{"compound": "Rb4AlGa3Si2Ge2", "space_group": "Imm2", "system": "uniaxially strained by +2.4% along [001], zero transverse strain", "method": "HSE06 hybrid DFT", "computed band gap Eg [eV]": 0.63}
{"compound": "Na2Pd3O4", "space_group": "Immm", "system": "uniaxial [001] strain of -1%", "method": "HSE06 hybrid DFT", "computed band gap Eg [eV]": 1.97}
{"compound": "KRhSe2", "space_group": "R-3m", "system": "in the unit cell of RbRhSe2", "method": "GW (G₀W₀@HSE06)", "computed band gap Eg [eV]": 1.85}
{"compound": "TaV3CN", "space_group": "Imm2", "system": "in the unit cell of TaMo3CN", "method": "DFT (PBEsol)", "computed band gap Eg [eV]": 0.00}
{"compound": "Sr2LaBiO6", "space_group": "R-3", "system": "in the unit cell of Ca2LaBiO6", "method": "HSE06 hybrid DFT", "computed band gap Eg [eV]": 4.15}
{"compound": "BiSAt", "space_group": "P2_1/m", "system": "uniaxial [100] strain of +4.5%", "method": "DFT-LDA", "computed band gap Eg [eV]": 1.30}
{"compound": "B3 MgS", "method": "DD-PBE0", "computed band gap Eg [eV]": 5.34}
{"compound": "PtS2", "space_group": "Fd-3m", "lab value": "PtS2 (P-3m1): band gap = 0.7 eV (powder, quoted from Hulliger)", "method": "r2SCAN0", "computed band gap Eg [eV]": 2.88}
{"compound": "Ga4P2AsSb", "space_group": "P3m1", "method": "CAM-B3LYP", "computed band gap Eg [eV]": 2.81}
{"compound": "W2V3MoCr2", "space_group": "I4mm", "method": "HSE06 hybrid DFT", "computed band gap Eg [eV]": 0.00}
{"compound": "MoSi", "space_group": "P213", "method": "HSE06 hybrid DFT", "computed band gap Eg [eV]": 0.00}
{"compound": "corundum-type V2O3", "space_group": "R-3c", "system": "-3.6% biaxial strain in the (10-10) plane, other dimensions held", "lab value": "unstrained V2O3 (monoclinic, C2/c): optical gap = 0.66 eV (low-temperature insulating phase)", "method": "HSEsol", "remark": "doubtful", "computed band gap Eg [eV]": 0.47}